With PBEsol+DMFT at 600 K, paramagnetic, we obtain for MnHfBr6 (space group P-31c, No. 163) a largest instantaneous local moment along one axis by DMFT of 4.86 μB, a paramagnet's largest lasting local moment along one axis by DMFT of 4.8 μB and a gap of the paramagnet by DMFT of 2.8 eV. With r²SCAN, we obtain for Ba2FePtO6 (space group R-3m, No. 166) a density of 7.58 g/cm³, an energy above competing phases of 22 meV/atom and a cohesive energy of 5.13 eV/atom. With HSE, we obtain for KPF6 (space group P63/m, No. 176) a calculated least direct gap of 9.93 eV. Calculations on SrZrO3 (space group R-3c, No. 167) with r²SCAN yield a density of 5.40 g/cm³, an energy above competing phases of 7 meV/atom and a cohesive energy of 6.79 eV/atom. In experiments on SrZrO3 (Pnma), the density is 5.45 g/cm³. With GGA-PBE, we obtain for CaMgSi (space group Pnma, No. 62) a magnetic moment of 0.00 μB per atom. With r2SCAN+D4, we obtain for Hg3(HF2)F (space group C2/m) a formation energy of -1.19 eV per atom. With rev-vdW-DF2, we obtain for MoO2Br2 (space group Fmm2) a magnetic moment of 0.00 μB per atom. Calculations on Cs2NaInH6 (space group Fm-3m, No. 225) (gap: G0W0, wavelength: 589, thickness: 500) with r2SCAN with independent particles and G0W0's gap, at long wavelengths yield a long-wave refractive index by independent particles of 1.82 and a long-wave birefringence by independent particles of 0.000. With r²SCAN, we obtain for La2MgAg2 (space group P4/mbm, No. 127) a density of 6.18 g/cm³, an energy above competing phases of 1 meV/atom, a cohesive energy of 3.33 eV/atom and a states at Fermi level of 1.01 per eV per atom. With r2SCANh, we obtain for Mg3P2 (space group Pn-3m, No. 224) a volume of 21.4 Å³ per atom. In experiments on it, the volume is 20.75 Å³/atom (diffraction). With r2SCAN+rVV10, we obtain for SrCoS2 (space group Cmcm, No. 63) a formation energy of -1.43 eV per atom. Calculations on CaRh2As2 (space group I4/mmm, No. 139) (non-spin-polarized) with r²SCAN yield a shear modulus of 38 GPa and a Young's modulus of 102 GPa.